LDA predicts that a 2D sheet of SnGeSeTe (-0.8% uniaxial strain in its plane, at right angles to a shortest lattice vector) (remark: doubtful) has an ionization energy of 4.18 eV.
PBEsol gives RuSe2 (Pnnm) (on the lattice of FeSe2) a bulk modulus of 261 GPa.
WC gives PtPdSe$_4$ (P2$_1$/c) (+2% uniaxial strain along [001], other dimensions held) a computed band gap of 0.00 eV.
LDA predicts that Mo3VS7Se (P3m1) (-1% biaxial strain in the (0001) plane) has a net moment of 0.00 μB/atom.
PBEsol gives orthorhombic AuITe2 (Pmma) ((001) biaxial strain, ε∥ = -3%, ε⊥ = 0) an energy relative to the unstrained cell of 17.32 meV/atom and a mean in-plane stress, positive in tension of -3.248 GPa.
PBE gives IrNi2Cu (Cmcm) a density of states within about 0.4 eV of the Fermi level of 1.361 states/eV per atom, a spin polarisation near the Fermi level of -5.75 %, a largest spin moment on one atom of 0.221 μB and an energy relative to the Pmmm order of -9.177 meV/atom.
PBE gives rutile VO2 (P42/mnm) a density of states within about 0.2 eV of the Fermi level of 0.463 states/eV per atom, a spin polarisation near the Fermi level of 98.11 % and a largest spin moment on one atom of 1.213 μB.
MACE-MPA-0 (machine-learned potential) predicts that AuNi$_2$Sn (Amm2) has a shear modulus (Hill average) of 29.02 GPa and a Young's modulus (Hill average) of 80.95 GPa.
vdW-DF-C09 predicts that SbSeS (C2/m) has a volume of 24.5 Å³/atom.
PBE gives a 2D sheet of CdF$_2$ (+3% biaxial strain in its plane) an energy relative to the unstrained cell of 11.32 meV/atom and a mean in-plane stress, positive in tension of 1.665 N/m.
AM05 predicts that InGaSTe (Pm) (+2.4% biaxial strain in the (001) plane, other dimensions held) (remark: doubtful: the k-points may have missed a band edge, or a crossing of bands) has a mean electron mass of 0.34 m_e.
In experiments on MgAg (Pm-3m), the bulk modulus is 68.6 GPa (beta', single crystal, 77 K, from single-crystal elastic constants). PBEsol predicts that B2 MgAg (Pm-3m) has a bulk modulus of 72 GPa.
PBEsol gives RbLaTiNbO$_6$ (F-43m) a density of 6.143 g/cm³, a mean distance to the nearest neighbour of 2.138 Å, a lattice constant a of 7.930 Å and a mean distance from the Rb site to its 12 nearest neighbours of 2.804 Å.
When Mn3AlC (Pm-3m) is measured, the saturation moment per atom is 0.726 μB (powder, 77 K, Faraday balance). PBE predicts that Mn3AlC (Pm-3m) has a net moment of 0.78 μB/atom.
PBEsol gives InAl$_4$PN$_6$ (P3m1) (remark: doubtful: it includes the strain energy of another functional's geometry) an energy of formation of -0.81 eV/atom.
Measurements on Co (hexagonal, P63/mmc) find a bulk modulus of 189.8 GPa (single crystal, 298 K, adiabatic, from single-crystal elastic constants, Voigt average). r2SCAN gives Co (Fd-3m) a bulk modulus of 200 GPa.
LDA gives a 2D sheet of PbZrBr$_6$ (+3% biaxial strain in its plane) an electron affinity of 4.41 eV.
PBE predicts that YHfFe$_2$Co$_2$ (Imm2) has a density of states within about 0.2 eV of the Fermi level of 0.896 states/eV per atom, a spin polarisation near the Fermi level of -39.35 % and a largest spin moment on one atom of 2.044 μB.
MACE-MPA-0+D3(BJ) (machine-learned potential) gives HfPtS$_4$ (P2/m) (+0.8% uniaxial strain along [001]) an energy relative to the unstrained cell of 0.328 meV/atom and a uniaxial stress, positive in tension of 0.650 GPa.
r2SCAN gives LiTaO$_3$ (Pnma) a mean electron mass of 1.08 m_e.
MACE-MPA-0 (machine-learned potential) predicts that Ta$_3$Ni$_2$Si (Fd-3m) (at 2.5 GPa) has a volume of 14.4 Å³/atom.
PET-OMat-S (machine-learned potential) predicts that La2PdNiSi4 (Amm2) (remark: without LO-TO splitting) has a top optical phonon of 392 cm-1.
HSE06 predicts that a 2D sheet of HfSnSe$_4$ (remark: doubtful: the step to a band edge, which was taken from another method's bands, may not hold here) has an ionization energy of 6.21 eV.
r2SCAN predicts that CaCuP (P6$_3$/mmc) has a volume of 18.3 Å³/atom.
PBEsol predicts that FePtCo6 (Cmcm) has a volume of 11.2 Å³/atom.
Experiment gives GaSb (zincblende, F-43m) a bulk modulus of 57 GPa. PET-MAD-S 1.6+D3(BJ) (machine-learned potential) gives wurtzite GaSb (P63mc) a bulk modulus of 52 GPa.
SevenNet-0 (machine-learned potential) predicts that Fe2CoPtB2 (Cm) has a volume of 10.0 Å³/atom.
As measured, unstrained BaTiO3 (Amm2) has a volume of 12.85 Å³/atom (diffraction). PBE gives BaTiO3 (Amm2) (+2.4% biaxial strain in the (001) plane) a volume of 14.0 Å³/atom.
PBEsol gives VNbO4 (Pc) (+1.6% biaxial strain in the (001) plane) a net moment of 0.33 μB/atom.
r2SCAN predicts that ScTaO$_4$ (Pmn2$_1$) has a volume of 19.5 Å³/atom.
PBEsol predicts that Sc4InN5 (R-3m) (-0.75% uniaxial strain along [11-20]) has a volume of 11.4 Å³/atom.
Measurements on GaSe (P63/mmc) find a volume of 24.13 Å³/atom (diffraction). PBEsol gives GaSe (I4/mcm) a volume of 22.2 Å³/atom.